DFT results

monoclinic MgZnO2 (space group C2), indium replacing zinc (site 3 of 3), 1 in 9 by DFT (LDA) -> calculated widest band gap in the vicinity of the Fermi level 1.633 eV, calculated highest occupied to lowest unoccupied eigenvalue gap 0.000 eV; vs observed: Mg0.5Zn0.5O (alloy): band gap = 4.5 eV (film)
rutile TiO2 (space group P42/mnm) by PBE0+D3(BJ) -> calculated widest band gap in the vicinity of the Fermi level 4.097 eV, calculated highest occupied to lowest unoccupied eigenvalue gap 4.097 eV; vs observed: band gap = 3.0 eV (rutile, bulk)
monoclinic TiSi3O8 (space group C2/m), neutral vacancy on the oxygen sublattice (site 2 of 3), 36-atom cell by DFT-HSE06 (remark: doubtful) -> calculated widest band gap in the vicinity of the Fermi level 1.745 eV
cubic perovskite BaZrO3 by DFT-HSE06 -> calculated widest band gap in the vicinity of the Fermi level 4.750 eV, calculated highest occupied to lowest unoccupied eigenvalue gap 4.750 eV; vs observed: band gap = 5.0 eV (perovskite, powder, optical spectroscopy)
monoclinic Mo3S4SeTe (space group Cm), neutral native tellurium interstitial, 27-atom cell by optB88-vdW -> calculated widest band gap in the vicinity of the Fermi level 0.548 eV, calculated highest occupied to lowest unoccupied eigenvalue gap 0.548 eV
Sr2TiSnO6 (space group I4/m) by HSE03 -> calculated widest band gap in the vicinity of the Fermi level 4.154 eV, calculated highest occupied to lowest unoccupied eigenvalue gap 4.154 eV
YSc2GaN4 (space group R3m), neutral Sc-on-Y antisite, 32-atom cell by PBEsol0 -> calculated widest band gap in the vicinity of the Fermi level 2.210 eV, calculated highest occupied to lowest unoccupied eigenvalue gap 2.210 eV
tetragonal Zr2GeSiO8 (space group I-4) by DFT-HSE06 -> calculated widest band gap in the vicinity of the Fermi level 5.757 eV, calculated highest occupied to lowest unoccupied eigenvalue gap 5.757 eV
hexagonal AuLaO2 (space group P6_3/mmc), cadmium replacing lanthanum, 25% Cd by MS2 -> calculated widest band gap in the vicinity of the Fermi level 1.897 eV, calculated highest occupied to lowest unoccupied eigenvalue gap 0.000 eV
monoclinic VPO5 (space group C2/m) by SCAN -> calculated widest band gap in the vicinity of the Fermi level 2.036 eV, calculated highest occupied to lowest unoccupied eigenvalue gap 2.036 eV
monoclinic Mg3NiF8 (space group P2/m), oxygen replacing fluorine (site 2 of 4), 12.5% O by DFT-HSE06 (remark: doubtful) -> calculated widest band gap in the vicinity of the Fermi level 3.100 eV
trigonal HfSe2 (space group P-3m1), nitrogen replacing selenium, under -0.5% of biaxial strain in the (0001) plane, 5.56% N by DFT-PBE -> calculated widest band gap in the vicinity of the Fermi level 0.501 eV, calculated highest occupied to lowest unoccupied eigenvalue gap 0.000 eV; vs observed: HfSe2 (P-3m1): band gap = 1.13 eV (n-type)